Al4BAs5 (space group Cm, no. 8) by r2SCAN meta-GGA -> unit-cell edge length a 6.757 Å, cell parameter along the b axis 3.902 Å, cell parameter along the c axis 16.19 Å
CSi3 (space group R3m) by WC (remark: doubtful: it includes the strain energy of another functional's geometry) -> formation enthalpy 0.3 eV atom⁻¹
3C-Ag by RPBE -> cell volume per atom 19 Å³ per atom; vs experimental value: volume 17.06 Å³/atom (diffraction)
orthorhombic TiNiSi (001) surface (space group Pnma, no. 62), 3.5 Å thick layer by DFT (PBE) -> mean density of states in a window of roughly ±0.2 eV centred on EF 1.174 states/eV per atom
orthorhombic Cu2GeSe3 (010) surface (space group Imm2, no. 44), 5.9 Å thick layer by r2SCAN+rVV10 -> WF 5.0 eV
CoNiSi4 (11-20) surface (space group R-3m, no. 166), 3.7 Å thick layer by PET-OMat-S (machine-learned potential) -> surface energy per unit area 1.5 J/m²
AgGaTe2 (space group I-42d, no. 122) by PET-OMAD-S (machine-learned potential) -> formation enthalpy -0.2 eV atom⁻¹; vs experimental value: formation enthalpy -119.6 kJ/mol (298 K, EMF)
anatase-type ZrO2 (space group I41/amd, no. 141), N(O) center, site fraction 1/20 by HSE06@PBE -> calculated largest eigenvalue gap in the neighborhood of the Fermi level 2.530 eV, calculated ε(lowest unoccupied) − ε(highest occupied) 2.399 eV, net spin magnetisation per cell 1 Bohr magnetons, largest local spin magnetic moment μ_spin 0.257 Bohr magnetons; vs experimental value: undoped ZrO2 (phase not stated): band gap 5.83 eV
MoRu (space group P-6m2), (11-20) surface, 8.2 Å film by DFT (PBEsol) -> surface energy per unit area 2.9 J/m²
PtNiSi2 (010) surface (space group Pmc21, no. 26), 11.5 Å thick layer by DFT-LDA -> mean density of states in a window of roughly ±0.2 eV centred on EF 0.487 states/eV per atom
CuS2 (space group Pa-3, no. 205), V(Cu)^× center, in the sulfur-rich limit, using a cell of 24 atoms by DFT-LDA (remark: doubtful: it includes the strain energy of another functional's geometry) -> E_f 0.2 eV
Fe3CoB2 (110) surface (space group Fmm2, no. 42), 7.2 Å thick layer by DFT (PBE) -> mean density of states in a window of roughly ±0.2 eV centred on EF 0.769 states/eV per atom, spin polarisation of the electronic states near the Fermi level -37.75 %, largest local spin magnetic moment μ_spin 2.569 Bohr magnetons